Simulation summary

We ran DFT (PBEsol) on LiNbO3 in C2/m and found that its calculated density is 4.109 g cm⁻³, its average nearest-neighbor distance is 1.968 Å, its lattice parameter a is 5.026 Å, its unit-cell parameter b is 9.624 Å, its c is 5.047 Å and its β (conventional cell) is 101.8 deg. Experimentally, LiNbO3 (R3c) has a density of 4700 kg/m³ (single crystal, trigonal 3m).

We ran DFT (PBE) on hafnium titanate (HfTiO$_{4}$) in I$\bar{4}$m2 ((001) plane strained biaxially by -0.75%) and found that its (001) out-of-plane strain is 1.014 %.

When AlIn$_{2}$Sc$_{2}$N$_{5}$ in R3m (-2.25% uniaxial deformation along [0001], cell otherwise fixed) is calculated with PET-OMAD-S (machine-learned potential), the ΔE vs. the undeformed cell is 7.224 meV/atom and the applied uniaxial stress (σ > 0 for tension) is -9.328 GPa.

When PtCo in Pm$\bar{3}$m is calculated with DFT (LDA), the DOS near E$_{F}$ (about ±0.2 eV) is 1.913 states/eV per atom, the Fermi velocity averaged over the Fermi surface is 2.203 10⁵ m/s, the spin polarization ratio near the Fermi energy is -69.19 % and the maximum local spin moment is 1.759 μB. When PtCo (P4/mmm) is measured, the ordered moment is 1.7 μB (powder, for Co, neutron diffraction).

We ran DFT (LDA) on CrSi$_{4}$NbN$_{6}$ in P$\bar{3}$m1 and found that its magnetic moment per atom is 0.3 μ_B/atom.

When K2TeOF4 in Cmcm (at 20 GPa) is calculated with SCAN, the calculated direct gap E$_{g}$,dir is 4.652 eV.

We ran PET-OMat-S (machine-learned potential) on Zn$_{7}$MgO$_{8}$ in Pm ((010) plane strained biaxially by -1.6%) and found that its ΔE vs. the undeformed cell is 3.479 meV/atom and its average in-plane stress (tensile positive) is -2.746 GPa.

When a sheet of germanium(II) sulfide (GeS) is calculated with hybrid DFT (HSE06), the calculated band gap is 1.8 eV.

We ran DFT (PBEsol) on GeSn3Si2N8 in C2 and found that its lattice parameter a is 9.760 Å, its unit-cell parameter b is 7.140 Å, its c is 6.799 Å, its calculated density is 5.755 g cm⁻³, its average nearest-neighbor distance is 1.816 Å and its β (conventional cell) is 133.3 deg.

When tetragonal PbTiO3 in P4mm (+2% biaxial strain in the (001) plane, other dimensions held) is calculated with GW (G₀W₀@LDA), the calculated direct gap E$_{g}$,dir is 4.581 eV.

When W$_{3}$TaTi$_{2}$ in P3m1 is calculated with DFT (r2SCAN), the lattice parameter a is 4.509 Å, the c is 5.588 Å, the calculated density is 13.98 g cm⁻³, the average nearest-neighbor distance is 2.741 Å, the shortest bond length from Ta to its first coordination sphere is 2.732 Å and the maximum first-shell Ta–neighbour separation r$_{max}$ is 3.273 Å.

We ran r2SCAN+D3(BJ) on CaFCl in P4/nmm (-0.75% biaxial strain in the (001) plane) (remark: doubtful) and found that its hole effective mass m$_{h}$* harmonically averaged over directions is 5.621 m₀.

When Ga$_{2}$LiNaSe$_{4}$ in C222$_{1}$ is calculated with DFT (PBEsol), the E$_{f}$ is -0.8 eV/atom.

We ran PW91 on Al$_{2}$GaSr$_{2}$Ge in Pmm2 ((100) plane strained biaxially by +1.5%) and found that its DOS near E$_{F}$ (about ±0.2 eV) is 0.337 states/eV per atom.

We ran DFT (LDA) on MoO2Br2 in Cc and found that its average volume per atom is 21 Å^3/atom.

We ran PBE+U on CdMnSeTe in R3m (+2% uniaxial strain along [0001]) (remark: not the ground state) and found that its calculated band gap is 0.6 eV.

We ran PBE+D3(BJ) on Ag2Te in F-43m (at 0.5 GPa) (remark: doubtful: the average over energy may be far from the value at the Fermi level itself, and can even change the other way) and found that its DOS near E$_{F}$ (about ±0.2 eV) is 0.112 states/eV per atom.

When In$_{7}$Nb in Im$\bar{3}$m is calculated with DFT (PBEsol) (remark: doubtful: it includes the strain energy of another functional's geometry), the E$_{f}$ is 0.2 eV/atom.

We ran DFT (PBE) on Sn$_{6}$Ni$_{3}$Co$_{3}$Mg in Cmm2 ((001) plane strained biaxially by +1.6%) and found that its DOS near E$_{F}$ (about ±0.4 eV) is 0.594 states/eV per atom, its spin polarization ratio near the Fermi energy is -9.28 % and its maximum local spin moment is 0.683 μB.

We ran DFT (PBE) on NbHfO4 in C2/m and found that its average volume per atom is 14 Å^3/atom.

We ran DFT (r2SCAN) on manganese bismuthide (MnBi) in P6$_{3}$/mmc ((0001) plane strained biaxially by +2.4%) and found that its DOS near E$_{F}$ (about ±0.2 eV) is 0.371 states/eV per atom, its Fermi velocity averaged over the Fermi surface is 5.920 10⁵ m/s, its spin polarization ratio near the Fermi energy is 0.45 % and its maximum local spin moment is 3.806 μB. Experimentally, unstrained MnBi (P63/mmc) has an ordered moment of 3.5 μB (single crystal, for Mn, 300 K, single-crystal neutron diffraction).

When polar orthorhombic hafnium(IV) oxide in Pca2$_{1}$ is calculated with DFT (PBE), the lattice parameter a is 5.288 Å, the unit-cell parameter b is 5.069 Å, the c is 5.100 Å, the calculated density is 10.23 g cm⁻³, the average nearest-neighbor distance is 2.076 Å and the shortest bond length from Hf to its first coordination sphere is 2.048 Å. When HfO2 (phase not stated) is measured, the density is 10.2 g/cm³.

When dhcp aluminium is calculated with DFT (LDA), the DOS near E$_{F}$ (about ±0.2 eV) is 0.392 states/eV per atom and the energy relative to the face-centred cubic (fcc) structure is 15.27 meV/atom.

When TiBiO3 in Pm-3m is calculated with DFT (r2SCAN), the lowest optical-branch frequency at the BZ center (negative for an imaginary mode) is -100.7 cm-1.

When rutile germanium(IV) oxide in P4$_{2}$/mnm ((001) plane strained biaxially by +1.5%) is calculated with DFT (PBE) (remark: doubtful), the mean clamped-ion dielectric constant is 4.627 and the directionally averaged long-wavelength refractive index is 2.151. Measurements on unstrained GeO2 (P42/mnm) find an electronic permittivity of 4.4 (along c). Measurements on unstrained GeO2 (crystalline, 6-coordinated Ge, P42/mnm) find a refractive index of 2.016 (at 589 nm, mean over crystal directions if anisotropic).

We ran PET-OMat-S (machine-learned potential) on In4GaP5 in Imm2 (+3% uniaxial strain along [001]) and found that its average volume per atom is 25 Å^3/atom.

When Cd$_{2}$SeTe in P3m1 ((0001) plane strained biaxially by -3%) is calculated with DFT (PBE), the lattice parameter a is 4.382 Å, the c is 7.569 Å, the calculated density is 5.691 g cm⁻³, the average nearest-neighbor distance is 2.699 Å, the shortest bond length from Cd to its first coordination sphere is 2.664 Å and the maximum first-shell Cd–neighbour separation r$_{max}$ is 2.843 Å.

We ran DFT (r2SCAN) on V$_{3}$Ta$_{2}$CN$_{4}$ in I4/mmm and found that its DOS near E$_{F}$ (about ±0.2 eV) is 0.626 states/eV per atom.

We ran DFT (PBE) on Ti2N2O in Cmc21 (remark: doubtful: it includes the strain energy of another functional's geometry) and found that its E$_{f}$ is -1.8 eV/atom.

We ran RPBE on HfLaNO$_{2}$ in Pmma and found that its hole effective mass m$_{h}$* harmonically averaged over directions is 0.611 m₀.

We ran DFT (PBE) on MnFeCo3Pd3 in P4mm (-0.8% biaxial strain in the (001) plane) and found that its (001) out-of-plane strain is 1.248 %.

We ran DFT (r2SCAN) on Sn$_{8}$CuAu in C222 (+3% shear deformation between [100] and [001]) (remark: doubtful) and found that its DOS near E$_{F}$ (about ±0.2 eV) is 0.413 states/eV per atom.